## Pb2Rb2O3 (space group I2_13)
r²SCAN results
magnetic moment per atom: 0.00 Bohr magnetons per atom

## ThTeClF (space group P2_1/m)
r2SCAN+D4 results
magnetic moment per atom: 0.00 Bohr magnetons per atom

## 10^20 cm⁻³ Ta-doped WS2 from growth at 900 °C and anion share 0.6
HSE06 defect energies with mass action results
remark: in holes, at the solubility limit
log10 of the maximum achievable doping in cm⁻³: 20.60

## Al-doped Si (N_Al = 1 × 10¹⁷ cm⁻³, strain ε = +0.6%)
effective-mass theory with HSE06 parameters and dopant level results
remark: the next with an even envelope
spacing to the next energy level: 30.8 meV

## Cu3PO4 (space group C2/c)
r²SCAN results
ΔE_f: -1.26 eV atom⁻¹

## MgH2F4 (space group Fdd2)
r2SCAN+rVV10 results
ΔE_f: -2.60 eV atom⁻¹

## (110)-oriented PbSiO4 surface (space group I4_1/amd)
r2SCAN+rVV10 results
surface energy: 1.15 J/m2

## AlScRa2O5 (space group Imma)
NEVPT2 results
Cr³⁺ ⁴T2 band energy: 1.56 eV
position of the Cr³⁺ ⁴T_1(⁴F) absorption band: 2.55 eV

## (001)-oriented ScPS surface (space group Cmce)
r²SCAN results
work function φ: 5.73 eV

## BiTlMg (space group Pnma)
r²SCAN results
volume: 30.3 Å³/atom

## BaLi2I4 (space group I422)
r2SCAN+rVV10 results
volume: 36.4 Å³/atom

## InBaRbTe3 (space group Cmcm)
r2SCAN+rVV10 results
ΔE_f: -1.24 eV atom⁻¹

## beta-Li3N (space group P6_3/mmc)
r2SCAN+rVV10 results
volume: 8.4 Å³/atom
measured: Li3N (P6/mmm): volume 11.36 Å³/atom (diffraction)

## HfO2: monoclinic HfO2 with 1 F, 3 O and 1 Si added, and 1 Hf removed, in charge state −1, structure 520d21
PBEsol results
total energy change from the initial state: -2.68 eV

## ThLa3PO5 (space group P3m1)
r²SCAN results
magnetic moment per atom: 0.00 Bohr magnetons per atom

## hydrogen dissolved in Mo alloyed with 50 ppm Ti at 100 °C under −1.5 GPa
PBE with harmonic transition-state theory and trapping results
remark: positive pressure is hydrostatic tension
apparent diffusivity (log10 of the value in m²/s): -8.871
log10 of the permeability P in mol m^-1 s^-1 Pa^-0.5: -17.63

## (0001)-oriented LuNaS2 surface (space group R-3m)
r²SCAN results
surface energy: 0.62 J/m2

## TaAg3Se4 (space group P-43m)
r2SCAN+rVV10 results
ΔE_f: -0.43 eV atom⁻¹

## (110)-oriented AgPdY2 surface (space group Fm-3m)
r²SCAN results
surface energy: 1.05 J/m2

## (100)-oriented BeNb4As surface (space group P4/mcc)
r²SCAN results
surface energy: 1.92 J/m2

## Zn2Rb3CsO4 (space group Cm)
PBE results
volume: 20.9 Å³/atom

## (201)-oriented InPt2La2 surface (space group P4/mbm)
r²SCAN results
work function φ: 3.08 eV

## La3Rh3Ge2Si (space group Pmmn), (001) surface
r2SCAN+rVV10 results
surface energy: 0.69 J/m2

## Fe12HgO13Cl12 (space group Pm)
r2SCAN+U+rVV10 results
magnetic moment per atom: 0.00 Bohr magnetons per atom